pyrite-type silicon dioxide / PBE0 (remark: without LO-TO splitting) / top zone-centre optical mode: 844 cm^-1; vs experiment: SiO2 (rutile (stishovite), P42/mnm): highest zone-centre phonon = 967 cm⁻¹ (Raman scattering)
ZrTi5C6 in P4/mmm / DFT-LDA (remark: doubtful: it includes the strain energy of another functional's geometry) / heat of formation: -0.88 eV/atom
CdI2-type palladium ditelluride, ε_[11-20] = +1%, uniaxial / HSE (remark: without LO-TO splitting) / top zone-centre optical mode: 187 cm^-1
TaRh2Cu in Pmmm / HSE / near-Fermi-level density of states (DOS, window half-width ≈ 0.2 eV): 0.169 states/eV per atom / avg. Fermi velocity vF: 4.996 10⁵ m/s / GH: 97.09 GPa / Hill-averaged Young's modulus: 255.1 GPa / Hill-averaged Poisson ratio: 0.314 / longitudinal sound velocity vl (polycrystalline): 5.224 km/s
Sc4Sb3Se in Pmm2 / r2SCAN+SOC / heat of formation: -1.30 eV/atom
Mg4GeSe2S3 in Cm / HSE / volume: 19.2 A^3/atom
Sn2Ge3C in P3m1 / GGA-PBEsol / bulk modulus K: 69 GPa
LaCuSnS3 in Ama2 / PET-OMat-S (machine-learned potential) / minimum optical phonon frequency ω_min at the Γ point (imaginary modes negative): 36.40 cm^-1